Computed values

CdZn2Se3 (P3m1) was studied in DFT-PBE, where its volume equals 25.5 Å³ per atom.
Within WC, wurtzite GaP (+1.5% uniaxial strain along [1-100]) is found to have a mean electron effective mass of 0.17 electron masses. When GaP (F-43m) is measured, the electron mass is 0.25 m_e (n-type, cyclotron mass, B along [100], pulsed-field cyclotron resonance).
BaEuZr2O6 (P4/mmm) was studied in PBE+U, where its lattice constant a equals 4.201 Å and its lattice constant c equals 8.400 Å.
rock-salt YN (Fm-3m) was studied in DFT-r2SCAN (remark: doubtful: it includes the strain energy of another functional's geometry), where its formation energy equals -2.03 eV per atom. Measurements on YN (Fm-3m) find a formation enthalpy of -71.5 kcal/mol (fcc, 298 K).
Within DFT-PBEsol, MoSiC2 (P63mc) (-1% uniaxial strain along [0001]) is found to have a mean transverse strain of 0.275 %.
Within PBE0, LaCuOSe (P4/nmm) (on the lattice of LaCuOTe) is found to have a theoretical band gap of 2.54 eV. As measured, unstrained LaCuOSe (P4/nmm) has a band gap of 2.8 eV (powder, diffuse reflectance absorption edge).
AsF5 (I4/m) (-0.8% biaxial strain in the (001) plane) was studied in PBE+D3 (remark: doubtful: it relaxed to a cell whose proportions differ from the given one's by over 8%), where its volume equals 12.2 Å³ per atom. In experiments on unstrained AsF5 (P63/mmc), the volume is 15.42 Å³/atom (diffraction).
Within MACE-MPA-0 (machine-learned potential), InAl2AsSb2 (Cm) is found to have an elastic Debye temperature of 239.3 K.